First-principles data

compound; symmetry; case; measured; method; result
Bi2Sn3; #224; at 1 GPa; -; PBEsol; "cell length a 7.146 Å; ρ_calc 7.045 g/cm3; mean nearest-neighbour (NN) spacing 3.094 Å; minimum first-shell coordination distance d_min of Bi 3.094 Å; maximum distance from Bi to its first-shell neighbors 3.094 Å; ΔV/V_0 -2.443 %"
wurtzite H4NF; -; -; -; GW (G₀W₀@PBE); calculated electronic band gap 9.68 eV
Ta3NbO10; Pmm2; +2% biaxial strain in the (100) plane; -; PBE; "cell length a 3.845 Å; b-axis lattice constant 7.569 Å; c 6.359 Å; ρ_calc 7.140 g/cm3; mean nearest-neighbour (NN) spacing 1.944 Å; minimum first-shell coordination distance d_min of Nb 1.893 Å"
eitelite MgNa2C2O6; -; at 7.5 GPa; -; r2SCAN; static relative permittivity 5.6
IrNi3Si4; R3; -; -; PBEsol; mean density of states in a window of roughly ±0.2 eV centred on E_F 0.267 states/eV per atom
cubic ZrN; -; -; volume 11.99 Å³/atom (diffraction); r2SCAN; V/N 12.1 Å3/atom
ordered Ge0.5Si0.5O2; #69; -; -; r2SCAN; conduction-band effective mass 0.54 mₑ
AlCu3; #47; -; AlCu3 (phase not stated): formation enthalpy -16.8 kcal/mol, or -0.182 eV/atom (298 K); r2SCAN; formation energy -0.15 eV per atom